compound & symmetry & case & method & remark & result & observed \\
\hline
In$_{2}$SSe & P$\bar{3}$m1 & 2D sheet, number of layers: 1 & PBE+D3(BJ) & doubtful & E$_{vac}$ − E$_{CBM}$ 4.36 eV & - \\
InNi$_{2}$Sb(100) surface & Pmn2$_{1}$ & 3.8 Å slab & LDA & doubtful: it includes the strain energy of another functional's geometry & surface energy per unit area 1.12 J m-2 & - \\
Ga$_{3}$Ge$_{2}$ & R$\bar{3}$m & - & PBEsol & - & mean density of states in a window of roughly ±0.4 eV centred on E$_{F}$ 0.439 states/eV per atom & - \\
BN & F-43m & (110) surface, 5.1 Å film & r2SCAN & - & ionisation energy 6.75 eV & - \\
S$_{3}$Se$_{2}$TeW$_{3}$ & Cm & - & rev-vdW-DF2 & - & min. optical phonon freq. at Γ (imag. as negative) 101.2 cm-1 & - \\
MgO(110) surface & Fm$\bar{3}$m & 7.4 Å slab & PBE & - & theoretical E$_{g}$ 1.95 eV & bulk MgO (Fm-3m): band gap 7.7 eV (approximate) \\
GaIn$_{2}$N$_{9}$Sc$_{6}$ & P$\bar{3}$1m & neutral N vacancy (V$_\text{N}$) (site 3 of 3), 36-atom supercell & PBEsol & - & theoretical largest energy gap near the Fermi level 0.426 eV; theoretical highest occupied to lowest unoccupied eigenvalue gap 0.000 eV & - \\
AuLaSb$_{2}$(100) surface & P4/nmm & 4.4 Å slab & PBEsol & doubtful & mean density of states in a window of roughly ±0.2 eV centred on E$_{F}$ 0.405 states/eV per atom & - \\
BaNCSCl & P21/m & (010) surface, 4.6 Å film & PBE0@PBE & - & E$_{vac}$ − E$_{CBM}$ 1.49 eV & - \\
Al$_{6}$CIn$_{3}$N$_{8}$ & P1 & dopants close together & r2SCAN & - & shortest C–C distance 2.026 Å & - \\
BaMg2N2 & P2/m & (110) surface, 8.0 Å film & PET-OMAD-S (machine-learned potential) & - & surface energy per unit area 0.19 J m-2 & - \\
Si$_{5}$Sn & Cm & substitutional C impurity at the Sn site (C$_\text{Sn}$), sublattice concentration 1/5 & PBEsol & - & a-axis length 6.725 Å; lattice parameter b 11.66 Å; unit-cell edge length c 3.888 Å; average nearest-neighbor distance at the 4-coordinate dopant site 1.996 Å; relative change in volume per atom -6.113 % & - \\
Na3Sb & Immm & - & PET-MAD-S 1.6 (machine-learned potential) & - & VRH shear modulus G 12.48 GPa; Hill-averaged Young's modulus 31.44 GPa; Hill-averaged Poisson ratio 0.260; longitudinal sound speed in the polycrystalline material 3.535 km/s; transverse sound velocity v$_{t}$ of the polycrystalline aggregate 2.014 km/s; θ$_{D}$ from the mean sound velocity 225.7 K & - \\
In4Te2SeS & - & sheet & HSE06 & - & E$_{vac}$ − E$_{CBM}$ 4.15 eV & - \\
HfN$_{3}$Ti$_{2}$ & P$\bar{3}$m1 & - & PBE & - & mean density of states in a window of roughly ±0.4 eV centred on E$_{F}$ 0.378 states/eV per atom & - \\
Sb2SeSI2 & Pmc21 & - & PBE+D3(BJ) & - & mean atomic volume 29.8 Å³/atom & - \\
antifluorite Li$_{2}$Se(111) surface & - & 13.7 Å slab & PBEsol & - & surface energy per unit area 0.33 J m-2 & - \\
GeSe$_{4}$Sn & P2/m & 2D sheet, number of layers: 1 & vdW-DF-cx & - & E$_{vac}$ − E$_{CBM}$ 5.66 eV & - \\
MgPd2PtN3F3 & Pm & - & PBE & - & nearest-neighbor distance averaged over Pt atoms 1.954 Å; nearest-neighbor distance averaged over Pd atoms 1.889 Å & - \\
La$_{5}$Sb$_{3}$ & P6$_{3}$/mcm & - & rev-vdW-DF2 & - & mean density of states in a window of roughly ±0.4 eV centred on E$_{F}$ 1.040 states/eV per atom & - \\
AsHg$_{2}$I(11$\bar{2}$0) surface & R3m & 4.5 Å slab & LDA & - & E$_{vac}$ − E$_{CBM}$ 3.86 eV & - \\
GaIn$_{2}$Se$_{3}$ & Cm & 2D sheet, 2 ML & HSE06@PBE & - & theoretical E$_{g}$ 1.74 eV & - \\
C$_{2}$Mo$_{3}$N$_{2}$Ti(11$\bar{2}$0) surface & P$\bar{3}$m1 & 7.1 Å slab & LDA & - & work function φ 4.19 eV & - \\
AlGaP$_{2}$ & P$\bar{4}$m2 & neutral P vacancy (V$_\text{P}$), 32 atoms per supercell, pure elements as reference & SevenNet-l3i5+D3(BJ) (machine-learned potential) & - & formation energy E$_{f}$ 3.41 eV & - \\
C$_{6}$Si$_{5}$Ti & P3m1 & neutral Si-on-C antisite (Si$_\text{C}$) (site 3 of 6), 48 atoms per supercell, pure elements as reference & PBEsol & - & formation energy E$_{f}$ 0.77 eV & - \\
wurtzite MgTe & P6$_{3}$mc & substitutional As impurity at the Te site (As$_\text{Te}$), sublattice concentration 1/18 & PBEsol & doubtful & total magnetization of the cell 0.255 μB; largest atomic spin magnetic moment 0.054 μB & - \\
MoS$_{2}$Se$_{6}$W$_{3}$ & P3m1 & substitutional I impurity at the S site (I$_\text{S}$) (next to 3 Mo), sublattice concentration 1/6 & r2SCAN & doubtful: the moment doesn't fit the electron count, so bands are partly filled on this k-mesh & total magnetization of the cell 0.577 μB; largest atomic spin magnetic moment 0.136 μB & - \\
3C-CSi(110) surface & F$\bar{4}$3m & 20.1 Å thick hydrogen-passivated film & PBE & - & theoretical E$_{g}$ 1.55 eV & bulk CSi (β (cubic, diamond-type), F-43m): band gap 2.2 eV \\
MgO$_{2}$Zn(11$\bar{2}$0) surface & R$\bar{3}$m & 4.5 Å slab & MACE-MPA-0+D3(BJ) (machine-learned potential) & - & surface energy per unit area 2.25 J m-2 & - \\
LaRhGe3 & I4mm & (100) surface, 4.4 Å film & WC & - & theoretical E$_{g}$ 0.00 eV & bulk LaRhGe3 (I4mm): band gap 0 eV (a metal, no gap) \\
CHf$_{2}$N & R$\bar{3}$m & - & PET-OMAD-S (machine-learned potential) & - & mean atomic volume 11.8 Å³/atom & - \\
1T-HfS$_{2}$ & - & 2D sheet, 3 ML & LDA & - & E$_{vac}$ − E$_{CBM}$ 5.53 eV & - \\